Computed values

CsLiHgF6 [P-31c] | DFT-r2SCAN | volume 18.6 Å³/atom
Ca3Au2Hg2Sb4 [P-3m1] | MACE-MPA-0 (machine-learned potential) | volume 27.6 Å³/atom
HgMg2Zn2SeTe4 [Cm], biaxial ε∥ = +1%, (010) plane | DFT-PBEsol | volume 30.4 Å³/atom
Co2LiSi [Fm-3m] | DFT-HSE06 | volume 9.7 Å³/atom
TaPdTe4 [Cm], biaxial ε∥ = +1%, (100) plane | rev-vdW-DF2 | volume 26.3 Å³/atom
NbMoSe4 [R3m], under 1.5 GPa pressure | rev-vdW-DF2 | volume 20.3 Å³/atom
URh2Ge2 [I4/mmm] | DFT-r2SCAN | volume 17.7 Å³/atom
GaTeS [P2_1/c] | PET-OMAD-S (machine-learned potential) | volume 23.6 Å³/atom
VPt3Zn2 [P4/mmm] | PET-MAD-S 1.6 (machine-learned potential) | volume 14.2 Å³/atom
In2SnO [P6_3/mmc] | DFT-r2SCAN | volume 20.6 Å³/atom
rock-salt CdO | DFT (LDA) | volume 12.6 Å³/atom; vs experimental value: volume 12.95 Å³/atom (diffraction)
Ni2CuSn [Fm-3m] | r2SCAN+SOC | volume 12.9 Å³/atom; vs experimental value: volume 13.05 Å³/atom (diffraction)